Simulation summary

Crystal & Symmetry & System & observed & Theory & Average volume per atom [Å³/atom] \\
\hline
Ag8Cu & C2/m & - & - & GFN1-xTB (tight binding) & 18 \\
hexagonal Se2 W1 & No. 187 & +3% biaxial strain in the (0001) plane & unstrained Se2 W1 (P63/mmc): volume = 20.15 Å³/atom (diffraction) & r2SCAN+rVV10 & 22 \\